Calculated properties

GdMnON (P4/nmm) was studied in HSE, where its computed bandgap energy equals 0.42 eV.

Within r²SCAN, CrFe4Ir (F-43m) is found to have an absorptive part of the interband relative permittivity at 3 eV of 20 and an absorptive part of the interband relative permittivity at 5 eV of 9.2.

Within r²SCAN, Sr3In4Ge2 (C2/m) is found to have a bare Drude plasma energy of 1.80 eV, a smallest principal Drude plasma energy ħω_p of 1.15 eV, a lowest plasmon energy of 11.54 eV, an absorptance averaged over the solar spectrum in the opaque limit of 47 %, a T_lum (film thickness 10 nm) of 15 % and a spectral extent of optical hyperbolicity of 0.00 eV.

Sr2ZnGa4Al3 (P-4m2) was studied in r²SCAN, where its formation energy equals -0.41 eV atom⁻¹.

SrRh4Zn8 (I4/mmm) was studied in r²SCAN, where its avg. Bader vol. (Sr) equals 16.7 Å3, its avg. Bader vol. (Rh) equals 18.7 Å3 and its avg. Bader vol. (Zn) equals 14.1 Å3.

Within r2SCAN+rVV10, C10H8N2O2S (P-1) is found to have a N 2p electron count per atom (filled states) of 2.8, a mean energy of the filled nitrogen 2p states measured from the valence band edge of -6.56 eV, a S 3p electron count per atom (filled states) of 2.7 and a mean energy of the filled sulfur 3p states measured from the valence band edge of -4.95 eV.

Within r²SCAN, CaCd2As2 (P-3m1) is found to have a Pugh's ductility index (B/G) of 1.69, a speed of longitudinal sound waves of 4.18 km s⁻¹, a transverse acoustic velocity of 2.40 km s⁻¹, an average speed of sound of 2.67 km s⁻¹, a TD of 274 K and a minimum lattice thermal conductivity of 0.60 W m⁻¹ K⁻¹.

Mo2SBr2 (Cmcm) was studied in r2SCAN+rVV10, where its E_above_hull equals 0.0 meV per atom, its cohesive energy (E_coh) equals 4.43 eV atom⁻¹ and its ρ_calc equals 5.54 g/cm³. As measured, it has a density of 5.656 g/cm³ (single crystal, 297 K, X-ray density, single-crystal XRD).

Within r2SCAN+U+rVV10, AgVBr4 (C2/c) is found to have a closest V–Br contact distance of 2.52 Å and a closest Ag–Br contact distance of 2.72 Å.

Sc2IrO6 (P4_2/mnm) was studied in r²SCAN, where its critical temperature for antiferromagnetic order equals 64 K, its mean-field critical temperature equals 167 K and its paramagnetic Curie–Weiss temperature equals -270 K.

YNi3Ga4 (P4/mmm) was studied in r²SCAN, where its Ga 4p electron count per atom (filled states) equals 2.2 and its centre of gravity of the occupied Ga 4p states with respect to the Fermi energy equals -3.65 eV.

Mg6InGa3 (P2_1/m) was studied in r²SCAN, where its worst-axis resistivity scaling figure of merit ρ0 × λ equals 15.1 ×10⁻¹⁶ Ω m².

Within r²SCAN, TbGa2 (P6/mmm) is found to have a formation energy of -0.79 eV atom⁻¹. When it is measured, the formation enthalpy is -0.7493 eV/atom (high-temperature direct synthesis calorimetry).

SnGeSe2 (Pmn21) was studied in r2SCAN+rVV10, where its CB effective mass mn* within the layers equals 0.30 m0, its conduction-band density-of-states effective mass equals 0.58 m0, its conduction band effective density of states Nc at 300 K equals 1.1e+19 per cm³, its energy separation to the next conduction band equals 0.43 eV, its hole effective mass mh* equals 0.32 m0 and its hole mass mh along the layers equals 0.23 m0.

Within r²SCAN, CaIrVO6 (C2/c) is found to have an energy separation to the next valence band of the same spin of 0.00 eV.

Cs2Pd3(P2O7)2 (Cmc2_1) was studied in r²SCAN, where its O 2p electron count per atom (filled states) equals 5.0 and its mean energy of the filled oxygen 2p states measured from the valence band edge equals -4.23 eV.